According to HSE06+D3, BaZnAsH in P-3m1 has a formation energy of -0.86 eV per atom.
According to r2SCAN+rVV10, HgIBr in Cc has a formation energy of -0.41 eV per atom.
At the r2SCAN level, Na2ZnP2O7 in P42/mnm shows a formation energy of -2.33 eV per atom.
At the r2SCAN level, BaTl2In2 in I4/mmm shows a formation energy of -0.37 eV per atom.
At the PBE0 level, CsHBr2 in I4/mcm shows a formation energy of -1.15 eV per atom.
According to r2SCAN+D4, monoclinic As2Te3 has a formation energy of 0.00 eV per atom. Measurements on it find a formation enthalpy of -9 kcal/mol (298 K).
According to r2SCAN+rVV10, Cs2PtS2 in Immm has a formation energy of -1.12 eV per atom.
According to HSE06, orthorhombic Ca2Si in Pnma has a formation energy of -0.48 eV per atom. As measured, it has a formation enthalpy of -168 kJ/mol (powder, 298 K, Knudsen effusion mass spectrometry and microbalance).
According to r2SCAN, LuSc2Te3 in P63/mmc has a formation energy of -1.29 eV per atom.
According to r2SCAN+rVV10, NaAg2SbCl6 in R-3 has a formation energy of -1.09 eV per atom.
At the r2SCAN+rVV10 level, PbBrCl in Pnma shows a formation energy of -1.28 eV per atom.
According to r2SCAN, HfTaCAs in P-3m1 has a formation energy of -0.92 eV per atom.
According to r2SCAN, Cr2Be3B in P63/mmc has a formation energy of -0.22 eV per atom.
According to r2SCAN+rVV10, WTe2 in Pmn21 has a formation energy of -0.12 eV per atom. In the lab, it shows a formation enthalpy of -38 kJ/mol (single crystal, 298.15 K, fluorine combustion calorimetry).
According to r2SCAN, PdGe2 in Cmce has a formation energy of -0.14 eV per atom.
At the r2SCAN level, CaZnIn in P63/mmc shows a formation energy of -0.45 eV per atom.